{"compound": "TlPb6BiNiSi6O21", "space_group": "R32", "method": "HSE06", "computed band gap [eV]": 3.5}
{"compound": "AlBO₃", "space_group": "C2/m", "method": "HSE06", "computed band gap [eV]": 8.3}
{"compound": "GaHf₂NbO₈", "space_group": "I-42m", "method": "PBEsol", "computed band gap [eV]": 2.8}
{"compound": "KB3S5", "space_group": "P1", "method": "HSE06", "computed band gap [eV]": 3.6}
{"compound": "InGa2P3", "space_group": "Cmc21", "method": "r²SCAN+rVV10", "computed band gap [eV]": 1.6}
{"compound": "B₃Li₃Nd₂O₉", "space_group": "P2₁/c", "method": "HSE06", "remark": "4f levels left out", "computed band gap [eV]": 6.5}
{"compound": "NiO₃Pd", "space_group": "P2₁/c", "method": "r²SCAN+U", "computed band gap [eV]": 1.2}
{"compound": "Ca₂FeH₆Pd", "space_group": "C2/m", "method": "r2SCAN", "computed band gap [eV]": 1.0}
{"compound": "La₂Ni₂O₁₂PbRu₂Sr", "space_group": "P1", "method": "HSE06", "computed band gap [eV]": 2.1}
{"compound": "F₆KTi₂", "space_group": "Fm-3m", "method": "r2SCAN", "computed band gap [eV]": 0.0}
{"compound": "O₆SnSrTi₂", "space_group": "R3m", "method": "HSE06", "computed band gap [eV]": 2.6}
{"compound": "CoS₂Zn", "space_group": "Pmc2₁", "method": "HSE06", "computed band gap [eV]": 3.3}
{"compound": "anticotunnite Li₂O", "lab value": "Li2O (Fm-3m): optical gap = 6.6 eV (optical absorption)", "method": "DD-r²SCANH", "computed band gap [eV]": 9.6}
{"compound": "YF3", "space_group": "P-3c1", "method": "r2SCAN", "computed band gap [eV]": 8.4}
{"compound": "AgAuGaInSeTe₃", "space_group": "P1", "method": "HSE06", "computed band gap [eV]": 0.9}
{"compound": "zircon-type GdO₄V", "method": "HSE06", "computed band gap [eV]": 4.6}
{"compound": "O₁₉Ta₇Y", "space_group": "P-6c2", "method": "HSE06", "computed band gap [eV]": 4.8}
{"compound": "InSb₂Se₄Te₂Tl₃", "space_group": "C2/m", "method": "r2SCAN", "computed band gap [eV]": 0.7}
{"compound": "AlC₃NSi₃", "space_group": "Pmn2₁", "method": "HSE06", "computed band gap [eV]": 3.6}
{"compound": "OsSb₂Ta₈W", "space_group": "P-4m2", "method": "r²SCAN+rVV10", "computed band gap [eV]": 0.0}
{"compound": "NdTeCl", "space_group": "P4/nmm", "method": "HSE06", "remark": "4f levels left out", "computed band gap [eV]": 1.0}
{"compound": "ordered WSe₀.₈S₁.₂", "space_group": "R3m", "method": "HSE06", "computed band gap [eV]": 1.3}
{"compound": "hexagonal Sb₂Te", "space_group": "P-3m1", "method": "vdW-DF-cx", "computed band gap [eV]": 0.0}
{"compound": "Bi₂Zn", "space_group": "P4₁2₁2", "method": "r2SCAN", "remark": "without spin-orbit coupling", "computed band gap [eV]": 0.4}
{"compound": "orthorhombic LaO₃Sc", "space_group": "Pnma", "lab value": "band gap = 6.0 eV (onset of optical conductivity)", "method": "DD-r²SCANH with spin-orbit coupling", "computed band gap [eV]": 6.6}
{"compound": "ZnH2", "space_group": "Cmce", "method": "HSE06", "computed band gap [eV]": 2.2}
{"compound": "ordered CuGa₀.₅Al₀.₅O₂", "space_group": "P-3m1", "lab value": "CuGa0.5Al0.5O2 (alloy, R-3m): band gap = 2.84 eV (optical absorption)", "method": "an optimally tuned hybrid with spin-orbit coupling", "computed band gap [eV]": 3.4}
{"compound": "SrSn2As2", "space_group": "R-3m", "method": "HSE06", "computed band gap [eV]": 0.0}
{"compound": "Ga₅P₆RbSn", "space_group": "P3m1", "method": "HSE06", "computed band gap [eV]": 0.9}
{"compound": "Al₆Sb₄Te₃", "space_group": "R3", "method": "HSE06", "computed band gap [eV]": 1.7}
{"compound": "CdInPS", "space_group": "R3m", "system": "spin-restricted", "method": "HSE06", "computed band gap [eV]": 1.3}
{"compound": "Ba₂H₃I", "space_group": "P-3m1", "method": "HSE06", "computed band gap [eV]": 3.1}